BEEF-vdW gives Er$_{6}$Pd$_{2}$Si [P$\bar{6}$2m] (remark: 4f moments left out) a net spin moment of 0.00 Bohr magnetons per atom.

a fit to the RPA's screening (on r2SCAN's bands) predicts that Al$_{2}$SbAs [R3m] has a range-separation parameter μ of 1.15 Å⁻¹.

r2SCAN, quasi-harmonic to first order predicts that LiAl$_{3}$ [P6$_{3}$/mmc] has an α$_{V}$/3 at 300 K (r2SCAN) of 19.7 ppm/K, a Grüneisen γ (300 K, r²SCAN) of 1.63 and an α$_{V}$ B$_{T}$ (300 K, r²SCAN) of 3.75 MPa/K.

derived from the study of a defect (r2SCAN, against HSE06's band edges), and from the study of self-trapping (r2SCAN, with the carrier's self-interaction removed) predicts that HfSnO$_{4}$ [Cmmm] has an energy change on substituting a proton for a hole of -1.57 eV.

r²SCAN gives the CaCN$_{2}$ (01$\bar{1}$2) surface [R$\bar{3}$m] an IP of 4.86 eV.

r²SCAN predicts that the (001) surface of LaCoAl [P4/nmm] has a vacuum work function of 2.41 eV.

r²SCAN gives Hg2GeO4 [Fddd] a calculated band gap of 1.58 eV.

r²SCAN predicts that Zr5As4 [P63/mcm] has a K$_{0}$ of 133 GPa.

r2SCAN+rVV10 predicts that CaHg$_{3}$Cd$_{3}$O$_{6}$(OH)Cl [Cm] has a net spin moment of 0.00 Bohr magnetons per atom.

r²SCAN predicts that a H interstitial defect (H$_{\mathrm{i}}$) in VW$_{2}$B$_{4}$ [Immm] (remark: in a cell of 28 atoms) has a H binding energy (one added atom) of -1.66 eV and a ΔV$_{rel}$(H_i) of 3.4 Å3.

r²SCAN gives Ca$_{2}$DyNbO$_{6}$ [Pc] an electronic dielectric constant of 4.16, a lowest zone-centre optical mode frequency of 57 cm^-1 and a highest Γ-point phonon frequency including LO–TO splitting of 740 cm^-1.

r²SCAN gives hexagonal neodymium rhodium antimonide NdRh6Sb4 [P-6m2] a K$_{0}$ of 166 GPa.

r2SCAN+rVV10 predicts that Li$_{4}$Ba$_{3}$Si$_{2}$N$_{6}$ [C2/m] has a net spin moment of 0.00 Bohr magnetons per atom.

r2SCAN, against HSE06's band edges predicts that P at the S position (PS) in K$_{2}$PdSi$_{5}$S$_{12}$ [P4/n] has an acceptor ionisation energy (E$_{A}$ − E$_{V}$) of 0.66 eV, a depth of the defect's deepest level from the nearer band edge of 0.66 eV and a classical capture barrier height in the configuration coordinate diagram of 1.71 eV.

r²SCAN predicts that the (0001) surface of Co2ZnSb [P-3m1] has a vacuum work function of 4.57 eV.

r2SCAN, quasi-harmonic to first order gives LiLa$_{2}$LuSi$_{2}$O$_{8}$F$_{2}$ [P2$_{1}$] an α$_{V}$/3 at 300 K (r2SCAN) of 8.8 ppm/K, a Grüneisen γ (300 K, r²SCAN) of 1.16, an α$_{V}$ B$_{T}$ (300 K, r²SCAN) of 2.75 MPa/K, a r2SCAN a-axis CTE at 300 K of 6.2 ppm/K, a linear thermal expansion coefficient along the b axis at 300 K (r2SCAN) of -1.3 ppm/K and a r²SCAN linear thermal expansion coefficient α$_{c}$ at 300 K of 19.7 ppm/K.

r²SCAN predicts that the AgTiRuO$_{6}$ (100) surface [Cmmm] has a vacuum work function of 6.92 eV.

the study of a defect (r2SCAN+rVV10, against HSE06's band edges) gives a H interstitial defect (H$_{\mathrm{i}}$) in Cu$_{2}$BeGeS$_{4}$ [I$\bar{4}$2m] a defect formation energy at mid-gap under the most favorable growth conditions of 1.97 eV.

HSE06 predicts that RbAgIn$_{2}$O$_{4}$ [P$\bar{6}$m2] has a calculated smallest direct band-gap energy E$_{g}$,dir of 3.13 eV and a bandgap calculated with spin–orbit coupling (SOC) of 2.17 eV.

r2SCAN+U predicts that AlVO$_{3}$ [R$\bar{3}$] has a rigidity modulus of 115 GPa and an elastic modulus (E) of 297 GPa.

r2SCAN+U+rVV10 predicts that RbFe(CO$_{3}$)(SeO$_{3}$) [R3] has a crystallographic density D$_{x}$ of 3.91 g/cm^3 and an E$_{hull}$ (compound itself excluded from the hull) of 61 meV atom⁻¹.

r²SCAN predicts that the Zr$_{3}$AlGe$_{2}$Si$_{3}$ (131) surface [Cmcm] has a γ$_{surf}$ of 1.71 J/m².

HSEsol gives Mg$_{26}$SiSe$_{27}$ [F$\bar{4}$3m] an enthalpy of formation of -1.33 eV/atom.

r2SCAN+rVV10 gives Cs$_{2}$Ge$_{2}$Se$_{5}$ [I$\bar{4}$2m] a K$_{0}$ of 14 GPa.

r²SCAN gives Ba$_{4}$Sc$_{3}$NpO$_{12}$ [Im$\bar{3}$m] a crystallographic density D$_{x}$ of 6.27 g/cm^3, an E$_{hull}$ (compound itself excluded from the hull) of 48 meV atom⁻¹ and an atomisation energy per atom of 6.28 eV/atom.

r²SCAN predicts that Zn$_{2}$OSe [I$\bar{4}$2d] has a crystallographic density D$_{x}$ of 5.71 g/cm^3, an E$_{hull}$ (compound itself excluded from the hull) of 102 meV atom⁻¹ and an atomisation energy per atom of 3.22 eV/atom.

HSE06 predicts that ZrCuSiAs-type LaZnAsO [P4/nmm] has a calculated smallest direct band-gap energy E$_{g}$,dir of 1.35 eV, a bandgap calculated with spin–orbit coupling (SOC) of 1.24 eV, a crystallographic density D$_{x}$ of 6.41 g/cm^3 and an E$_{hull}$ (compound itself excluded from the hull) of -119 meV atom⁻¹. Experiment gives it a band gap of 1.5 eV (tetragonal ZrCuSiAs-type, quoted from earlier work).

r²SCAN gives the (110) surface of SnGe25Si14 [P-4] (remark: may be polar) a γ$_{surf}$ of 1.32 J/m².

r²SCAN predicts that the (01-12) surface of Pt3Au3Zn2Al4 [P-3m1] has a vacuum work function of 4.60 eV.

r²SCAN predicts that Li$_{5}$AgO$_{4}$ [Fddd] has a K$_{0}$ of 83 GPa.

r²SCAN gives CuZn$_{6}$Be$_{8}$InS$_{16}$ [R3m] a crystallographic density D$_{x}$ of 3.48 g/cm^3, an E$_{hull}$ (compound itself excluded from the hull) of 78 meV atom⁻¹ and an atomisation energy per atom of 3.88 eV/atom.

r2SCAN+rVV10 gives Rb$_{3}$Ba$_{4}$Ca$_{8}$Si$_{5}$As$_{2}$ [P4/mmm] a K$_{0}$ of 20 GPa.